{"compound": "Gd3Ga5O12", "space_group": "Ia-3d", "method": "DFT (r2SCAN)", "remark": "the magnetic order is undecided", "magnetization M [Bohr magnetons per atom]": 0.00}
{"compound": "MgSi2B12", "space_group": "#62", "method": "DFT (r2SCAN)", "magnetization M [Bohr magnetons per atom]": 0.00}
{"compound": "Hg2Ti9B16", "space_group": "#164", "method": "DFT (r2SCAN)", "formation energy per atom [eV atom⁻¹]": -0.99}
{"compound": "Hf10AuC8S3", "space_group": "C2/m", "system": "(001) surface", "method": "DFT (r2SCAN)", "WF [eV]": 5.32}
{"compound": "NbTi3Sc4BiO16", "space_group": "#2", "method": "DFT (r2SCAN)", "calculated density [g/cm3]": 4.59, "energy relative to the most stable decomposition products [meV atom⁻¹]": 52, "cohesive energy per atom [eV atom⁻¹]": 6.62}
{"compound": "CrTi2C3", "space_group": "#194", "method": "DFT (r2SCAN)", "maximum local magnetic moment [μ_B]": 0.62, "magnetisation μ0M [T]": 0.00, "magnitude of the spin polarisation of the Fermi-level density of states [%]": 0.00, "min(E_non-FM) − EFM [meV per magnetic atom]": -8}
{"compound": "Li3Ga3As4O12", "space_group": "I-43d", "method": "r2SCAN, harmonic", "lowest Γ-point optical phonon frequency (r2SCAN, negative if imaginary) [cm-1]": 50, "frequency of the top phonon branch at Γ at the r2SCAN level, ignoring LO-TO splitting [cm-1]": 772, "lowest r2SCAN vibrational frequency among modes that double the unit cell (negative for an imaginary mode) [cm-1]": 35, "softest unstable phonon frequency calculated with the r2SCAN functional (negative, or 0 if there is none) [cm-1]": 0, "maximum phonon wavenumber at the r2SCAN level [cm-1]": 773, "avg. phonon freq. (DFT, r2SCAN) [cm-1]": 361}
{"compound": "Ba2PI", "space_group": "#166", "method": "r2SCAN+rVV10", "calculated density [g/cm3]": 4.50, "energy relative to the most stable decomposition products [meV atom⁻¹]": -84, "cohesive energy per atom [eV atom⁻¹]": 4.07, "measured": "density 4.48 g/cm³ (anti-α-NaFeO2 type)"}
{"compound": "Zn3SeO4F4", "space_group": "#10", "method": "r2SCAN+rVV10", "magnetization M [Bohr magnetons per atom]": 0.00}
{"compound": "Fe4B", "space_group": "P-421c", "system": "(101) surface", "method": "DFT (r2SCAN)", "surface energy σ [J/m^2]": 2.31}
{"compound": "MoTaZr2Ba24O32", "space_group": "#123", "method": "DFT (r2SCAN)", "remark": "the magnetic order is undecided", "maximum local magnetic moment [μ_B]": 1.69, "magnetisation μ0M [T]": 0.03, "min(E_non-FM) − EFM [meV per magnetic atom]": 0.0}
{"compound": "Cu3RhH", "space_group": "#123", "method": "DFT (r2SCAN)", "rigidity modulus [GPa]": 62, "elastic modulus [GPa]": 167}
{"compound": "B1 barium oxide", "method": "DD-r2SCANH with spin-orbit coupling", "energy by which the lowest direct gap exceeds the band gap with the DD-r2SCANH functional [eV]": 0.00}
{"compound": "CaSrN(100) surface", "space_group": "#216", "method": "r2SCAN+rVV10", "WF [eV]": 2.52}
{"compound": "C38-type manganese aluminum germanide", "method": "revTPSS", "atomic volume [A^3/atom]": 14.4, "measured": "volume 15.15 Å³/atom (diffraction)"}
{"compound": "TiCu3LiS4", "space_group": "#215", "method": "hybrid DFT (HSE06)", "magnetization M [Bohr magnetons per atom]": 0.00}